Q: What does DFT-r2SCAN give for Y-doped wurtzite Al₀.₇₅Sc₀.₂₅N with Y on 16.7% of cation sites ((0001) film at +3% biaxial strain, one quasi-random Al28Sc12Y8N48 cell) (remark: not checked against measurements)?
A: The lattice parameter a is 3.455 Å and the lattice parameter c is 4.873 Å.

Q: What does DFT-r2SCAN give for wurtzite AlN with 12.5% B and 12.5% Gd on the cation sublattice (stress-free, one quasi-random Al36B6Gd6N48 cell) (remark: not checked against measurements)?
A: The lattice parameter a is 3.172 Å and the lattice parameter c is 5.025 Å.

Q: What does DFT-r2SCAN give for IrLuGe (Pnma) (axes b < a < c)?
A: The lattice parameter a is 6.696 Å, the b lattice parameter is 4.216 Å and the c is 7.554 Å.
In experiments on it, a = 6.681, b = 4.202, c = 7.544 Å (diffraction, on the paper's own axes).

Task: estimate the r2SCAN+rVV10 result for Gd-doped polar orthorhombic Hf₀.₅Zr₀.₅O₂ (Pca2₁) with Gd on 6.25% of cation sites and charge-compensating vacancies on 1.56% of O sites (stress-free, one quasi-random Hf15Zr15Gd2O63 cell) (remark: not checked against measurements).
Answer: lattice parameter a 5.269 Å, b lattice parameter 5.058 Å and lattice parameter c 5.094 Å